Computed values

| crystal | space group | system | method | result | measured |
|---|---|---|---|---|---|
| TiCo₇ | Fm3̄m | -0.75% biaxial strain in the (001) plane | PBEsol | volume 10.7 Å³/atom | - |
| vanadium digermanide (VGe₂) | P6₂22 | - | PET-OMAD-S (machine-learned potential) | shear modulus (Hill average) 105.0 GPa; Young's modulus (Hill average) 253.1 GPa; elastic constant C11 266.4 GPa; elastic constant C12 57.89 GPa; elastic constant C13 83.20 GPa; elastic constant C33 314.1 GPa | - |
| Ba₂SrIn₃Si₃H₃ | R3 | - | HSE12 | calculated band gap 1.13 eV | - |
| Sr2Ni6Sn | C2/m | -1% uniaxial strain along [100] | PBEsol | volume 16.2 Å³/atom | - |
| Na₃AuS₂ | R32 | - | r2SCAN | volume 29.5 Å³/atom | Na3AuS2 (R-3c): volume = 23.31 Å³/atom (diffraction) |
| FeCo₃Ni₃ | P6₃/m | -1.2% biaxial strain in the (0001) plane | rVV10 | density of states within about 0.4 eV of the Fermi level 0.811 states/eV per atom; spin polarisation near the Fermi level -41.39 %; largest spin moment on one atom 2.579 μB | - |
| BaGa2B2O7 | Cmcm | -1.5% biaxial strain in the (001) plane | HSE06 | volume 12.2 Å³/atom | unstrained BaGa2B2O7 (Cmcm): volume = 12.36 Å³/atom (diffraction) |
| aluminum diboride (AlB₂) | P6/mmm | +2% uniaxial strain along [1-100] | MS1 | calculated band gap 0.00 eV | - |